Sn2Ir2Mg in Pmmn | r²SCAN | atomic volume: 19 Å^3/atom
Ta4Sr3KO12 in P4/mmm | r²SCAN | atomic volume: 13 Å^3/atom
Ta5HfC5 in C2/m | r²SCAN | atomic volume: 12 Å^3/atom
SiP3H in R3 | r²SCAN | atomic volume: 18 Å^3/atom
2H-tungsten ditelluride | r²SCAN+D4 | atomic volume: 26 Å^3/atom
Bi4CoMn7Sb4 in P-1 | r²SCAN | atomic volume: 22 Å^3/atom
AgCuDy2 in Fm-3m | GGA-PBEsol | atomic volume: 21 Å^3/atom
Ga2Sc in Imma | r²SCAN | atomic volume: 18 Å^3/atom [measured: volume 18.06 Å³/atom (diffraction)]
potassium fluoride in P63/mmc | r²SCAN | atomic volume: 19 Å^3/atom [measured: KF (Fm-3m): volume 19.11 Å³/atom (diffraction)]
Nb6N7 in R-3 | GGA-PBEsol | atomic volume: 11 Å^3/atom
bismuth disulfide in C2/m | r²SCAN+rVV10 | atomic volume: 27 Å^3/atom
VMg3O4 in P2/c | r²SCAN+U | atomic volume: 10 Å^3/atom
CsWReSiN6 in I41/a | r²SCAN | atomic volume: 20 Å^3/atom
CuFeSe2 in P-4m2 | r²SCAN | atomic volume: 21 Å^3/atom [measured: CuFeSe2 (P-42c): volume 21.12 Å³/atom (diffraction)]
LaRuB4 in Pbam | r²SCAN | atomic volume: 11 Å^3/atom
TlGeTe2 in P21/c | r²SCAN | atomic volume: 37 Å^3/atom